{"formula": "hexagonal intermetallic Ta₂FeGa₃", "sg": "P6₃/mmc", "xc": "DFT-r2SCAN", "calculated bandgap energy [eV]": 0.00}
{"formula": "Ra2SrTi3O9", "sg": "Cmm2", "xc": "DFT-HSE06", "calculated bandgap energy [eV]": 3.35}
{"formula": "orthorhombic intermetallic Mg₆ZrBi", "sg": "Amm2", "xc": "DFT-r2SCAN", "calculated bandgap energy [eV]": 0.00}
{"formula": "Ga₃Fe₂Y₃O₁₂ garnet", "xc": "r²SCAN+U", "calculated bandgap energy [eV]": 3.00}
{"formula": "monoclinic NbCrCaSrO₆", "sg": "Pc", "xc": "DFT-HSE06", "calculated bandgap energy [eV]": 3.95}
{"formula": "monoclinic thallium barium niobium chloride (Tl₂BaNbCl₈)", "sg": "P2/m", "xc": "DFT-HSE06", "calculated bandgap energy [eV]": 1.82}
{"formula": "KTl2CeOF5", "sg": "I4mm", "xc": "DFT-HSE06", "calculated bandgap energy [eV]": 4.47}
{"formula": "cubic NiSr₄Sb₃O₁₂", "sg": "Im3̄m", "xc": "DFT-HSE06", "calculated bandgap energy [eV]": 0.00}
{"formula": "GdErO2Br2", "sg": "P4mm", "xc": "r²SCAN+rVV10", "remark": "4f levels left out", "calculated bandgap energy [eV]": 4.46}
{"formula": "monoclinic sodium yttrium chromium oxide (Na₃Y₂CrO₆)", "sg": "C2/m", "xc": "DFT-HSE06", "calculated bandgap energy [eV]": 4.80}
{"formula": "monoclinic potassium lithium neptunium sulfide (K₂LiNp₂S₆)", "sg": "C2/m", "xc": "DFT-HSE06", "calculated bandgap energy [eV]": 0.97}
{"formula": "monoclinic intermetallic Mg₂PdZn₂", "sg": "C2/c", "xc": "DFT-r2SCAN", "calculated bandgap energy [eV]": 0.00}
{"formula": "tetragonal calcium ruthenium tin silicide (Ca₂Ru₂SnSi)", "sg": "P4mm", "xc": "DFT-HSE06", "calculated bandgap energy [eV]": 0.00}
{"formula": "monoclinic potassium manganese zirconium sulfide (K₂MnZr₂S₆)", "sg": "C2/m", "xc": "r²SCAN+rVV10", "calculated bandgap energy [eV]": 1.29}
{"formula": "rhombohedral calcium yttrium bismuth oxide (Ca₂YBiO₆)", "sg": "R3̄", "xc": "DFT-r2SCAN", "calculated bandgap energy [eV]": 2.91}
{"formula": "orthorhombic intermetallic CaAgGa", "sg": "Imm2", "xc": "DFT-r2SCAN", "calculated bandgap energy [eV]": 0.00}
{"formula": "TbIrSi", "sg": "Pnma", "xc": "DFT-r2SCAN", "remark": "4f levels left out", "calculated bandgap energy [eV]": 0.00}
{"formula": "Rb3YbF6", "sg": "P21/c", "xc": "DFT-r2SCAN", "calculated bandgap energy [eV]": 1.23}
{"formula": "monoclinic silver chromium zirconium sulfide (AgCrZrS₄)", "sg": "P2/m", "xc": "DFT-HSE06", "calculated bandgap energy [eV]": 1.36}
{"formula": "rhombohedral AuOF", "sg": "R3̄", "xc": "DFT-HSE06", "calculated bandgap energy [eV]": 3.23}
{"formula": "monoclinic copper manganese gold oxide (CuMnAu₂O₆)", "sg": "C2/c", "xc": "DFT-HSE06", "calculated bandgap energy [eV]": 1.02}
{"formula": "tetragonal RuRb₃OF₅", "sg": "I4mm", "xc": "DFT-HSE06", "calculated bandgap energy [eV]": 3.31}
{"formula": "Sc2RuPdC", "sg": "P4/mmm", "xc": "DFT-r2SCAN", "calculated bandgap energy [eV]": 0.00}
{"formula": "hexagonal magnesium germanide (Mg₂Ge)", "sg": "P6̄2m", "xc": "DFT-r2SCAN", "calculated bandgap energy [eV]": 0.00, "experiment": "Mg2Ge (Fm-3m): band gap 0.54 eV (polycrystal)"}